Simulation summary

Calculations on NaAlSiSe4 [I-4, no. 82] (in the unit cell of NaAlSiS4) with rSCAN yield a calculated band gap of 3.42 eV.
Calculations on TiMoSeTe3 [P-6m2, no. 187] (in the unit cell of NbMoSeTe3) with MS-PBEl yield a density of states within about 0.4 eV of the Fermi level of 0.465 states/eV per atom.
Calculations on WHf3S4Se4 [Cc, no. 9] with PET-MAD-S 1.6 (machine-learned potential) yield a transverse speed of sound in a polycrystal of 1.927 km/s and an elastic Debye temperature of 223.8 K.
With SCAN+rVV10, we obtain for Mg4IrPtAl2 [P-6m2, no. 187] (biaxial ε∥ = +1%, (0001) plane) a volume of 17.3 Å³/atom.
With PBEsol, we obtain for Pb2Hg2ZnSe5 [I-4m2] (on the lattice of Cd2Hg2ZnSe5) a hole mass (harmonic mean over directions) of 1.072 m_e.
Calculations on ScFeC2 [Amm2, no. 38] ((001) biaxial strain, ε∥ = +1.6%, ε⊥ = 0) with PBEsol yield a calculated band gap of 0.00 eV.
Calculations on B2 CoFe [Pm-3m, no. 221] (biaxial ε∥ = +1.5%, (110) plane) with PBEsol+DMFT yield a largest lasting moment of a d shell in the paramagnet of 2.328 μB and a largest instantaneous moment of a d shell of 2.627 μB.
Calculations on YCu2O4 [I41/a] with SevenNet-0 (machine-learned potential) (remark: without LO-TO splitting) yield a highest zone-center phonon of 591 cm-1.
Calculations on VGaO3 [R3c, no. 161] with r²SCAN yield a density of 5.601 g/cm³, a mean distance to the nearest neighbour of 1.936 Å, a lattice constant a of 5.045 Å, a lattice constant c of 13.61 Å and a mean distance from the V site to its 6 nearest neighbours of 2.023 Å.
Calculations on fluorite titanium(IV) oxide with RPA@r²SCAN yield an energy relative to the Pbcn structure of 259.2 meV/atom.
With optB86b-vdW, we obtain for CrPt5 [Pm] (+2.4% uniaxial strain along [010]) a magnetic moment of 0.00 μB/atom.
Calculations on ordered HgSe0.2Te0.8 [I-4m2, no. 119] with r²SCAN yield a formation energy of -0.20 eV/atom.
With r²SCAN, we obtain for CdSr2O3 [Immm, no. 71] a calculated band gap of 2.43 eV.
With PBEsol+SOC, we obtain for RhPd2Pt2 [C2/m, no. 12] a density of states within about 0.2 eV of the Fermi level of 1.784 states/eV per atom.
With HSE06, we obtain for manganese perrhenate (MnRe2O8) [P-3m1, no. 164] (remark: not the ground state) a largest spin moment on one atom of 4.357 μB.
With r²SCAN+SOC, we obtain for A15 Ta3Sn a volume of 18.5 Å³/atom. In the lab, it shows a volume of 18.36 Å³/atom (diffraction).